Computed values

Formula & Symmetry & Theory & Remark & Calculated VBM–CBM gap [eV] & experimental value \\
\hline
triclinic MnZn$_{2}$SbO$_{6}$ & #1 & HSE06 & - & 2.9 & - \\
Ca2Ag3RuO6 & C2/m & HSE06 & - & 1.9 & - \\
monoclinic ordered Ba$_{0.2}$Ca$_{0.8}$Se & #12 & HSE06 & - & 2.9 & - \\
cubic K$_{2}$FrAs & #225 & HSE06 & - & 1.3 & - \\
monoclinic Sb$_{3}$SBr$_{7}$ & #8 & HSE06 & - & 2.5 & - \\
rhombohedral Pa$_{3}$MgRb$_{3}$S$_{8}$ & #166 & HSE06 & - & 0.0 & - \\
orthorhombic PdBa & #63 & r2SCAN & - & 0.0 & - \\
orthorhombic Sm$_{2}$Te$_{3}$ & #62 & HSE06 & 4f levels left out & 0.4 & band gap = 0.7 eV \\